{"formula": "Ta2VTiSi4", "sg": "Pmm2", "xc": "LAK", "electronic density of states near the Fermi level (within about 0.2 eV) [states/eV per atom]": 0.379}
{"formula": "Li3Cu3PAs", "sg": "P3m1", "case": "under uniaxial strain of -1% in the [1-100] direction", "xc": "PBEsol", "a [angstrom]": 4.044, "lattice parameter c [angstrom]": 7.460, "mass density [g/cm3]": 4.947, "⟨dNN⟩ [angstrom]": 2.398, "minimum first-shell distance around As [angstrom]": 2.391, "first-shell As bond distance (max.) [angstrom]": 2.733}
{"formula": "Ta3WMo4N4", "sg": "P4mm", "xc": "PET-MAD-S 1.6 (machine-learned potential)", "E_form [eV/atom]": -0.7}
{"formula": "rutile SnO2", "sg": "P42/mnm", "xc": "GW (G₀W₀@PBE)", "calculated minimum direct energy gap [eV]": 2.075, "measured": "band gap = 3.5 eV (rutile)"}
{"formula": "Sb2Se3", "case": "nanosheet, uniaxially strained by +4% along a shortest lattice vector", "xc": "PBEsol", "in-plane transverse strain [%]": -2.101}
{"formula": "FeCo2NiB2", "sg": "Cm", "case": "+1% biaxial strain in the (001) plane", "xc": "PBE", "average volume per atom [Å³/atom]": 9}
{"formula": "zinc-blende GaAs", "sg": "F-43m", "xc": "HSE06@PBE", "calculated bandgap energy [eV]": 0.9, "measured": "band gap = 1.43 eV (sphalerite, at Γ)"}
{"formula": "SrZrO3", "sg": "P4/mbm", "xc": "LAK", "remark": "doubtful: it includes the strain energy of another functional's geometry", "E_form [eV/atom]": -3.6, "measured": "SrZrO3 (orthorhombic perovskite, Pnma): formation enthalpy = -1768 kJ/mol (powder, 298.15 K, emf third-law analysis combined with binary oxide data)"}
{"formula": "PbSnTe2", "sg": "R-3m", "xc": "PBE", "average volume per atom [Å³/atom]": 34}
{"formula": "PbTiO2Te", "sg": "P4mm", "xc": "PBEsol", "average volume per atom [Å³/atom]": 19}
{"formula": "CsHgBr3", "sg": "Pm-3m", "xc": "r²SCAN", "average volume per atom [Å³/atom]": 35, "measured": "volume = 38.42 Å³/atom (diffraction)"}
{"formula": "Mo2SeTe3", "sg": "P3m1", "xc": "rev-vdW-DF2", "average volume per atom [Å³/atom]": 25}
{"formula": "InGaAlSb3", "sg": "P3m1", "case": "-3.6% biaxial strain in (0001), no Poisson relaxation", "xc": "PET-OMat-S+D3(BJ) (machine-learned potential)", "strain energy [meV per atom]": 30.99, "direction-averaged in-plane stress σip (positive for tension) [GPa]": -4.797}
{"formula": "Li8SiGeO8", "sg": "Amm2", "case": "under uniaxial strain of -0.5% in the [010] direction", "xc": "PBE+D3", "electron band mass [mₑ]": 0.64}
{"formula": "Hg6S5Se", "sg": "C2/m", "xc": "r²SCAN", "remark": "doubtful", "electronic density of states near the Fermi level (within about 0.4 eV) [states/eV per atom]": 0.318}
{"formula": "Ru3CoAl6", "sg": "P3m1", "case": "+0.5% uniaxial strain along [1-100]", "xc": "PBEsol", "average volume per atom [Å³/atom]": 15}